SrSc2PbO6 in #155 by MACE-MPA-0 (machine-learned potential) (remark: without LO-TO splitting) => highest Γ-point phonon frequency 683 cm^-1
wurtzite BAs in P63mc by PBEsol (remark: without LO-TO splitting) => highest Γ-point phonon frequency 701 cm^-1; vs observed: BAs (zinc blende, F-43m): highest zone-centre phonon 697.7 cm⁻¹ (single crystal, Raman spectroscopy)
BaSnS2 in #14, [010] axis strained by +2%, remaining dimensions unchanged by r2SCAN (remark: without LO-TO splitting) => highest Γ-point phonon frequency 288 cm^-1
CuPt-ordered Ga0.5Al0.5As in #160 by LDA (remark: without LO-TO splitting) => highest Γ-point phonon frequency 364 cm^-1
Ru3Rh in #221 by optB86b-vdW (remark: without LO-TO splitting) => highest Γ-point phonon frequency 180 cm^-1
Sn2GeSi in Pmm2, +2% biaxial strain in the (001) plane, other dimensions held by PBE (remark: without LO-TO splitting) => highest Γ-point phonon frequency 313 cm^-1
PbOsPAs in P3m1 by PBE (remark: without LO-TO splitting) => highest Γ-point phonon frequency 432 cm^-1
ordered In0.75Ga0.25P0.25Sb0.75 in #25, (001) biaxial strain, ε = +2.25% by PBEsol (remark: without LO-TO splitting) => highest Γ-point phonon frequency 267 cm^-1